DFT results

Experiment gives unstrained ZnS (4-layer polytype, P63mc) a volume of 19.81 Å³/atom (diffraction).
Q: What does LDA give for 4H-zinc(II) sulfide ((0001) in-plane biaxial strain of -0.75%)?
A: The V/N is 19 Å3/atom.

Q: What does r2SCAN give for monoclinic Pt4GeSi3 (P21/m) (under 10 GPa)?
A: The theoretical band gap is 0.0 eV.

Q: What does PET-OMat-S (machine-learned potential) give for hexagonal RbAu4Tl6 (P-6m2)?
A: The bulk modulus B is 34 GPa.

Task: estimate the PBE result for rhombohedral ScY2Al2N5 (R3m) (same cell size and shape as ScIn2Al2N5).
Answer: effective mass of electrons 0.33 m_0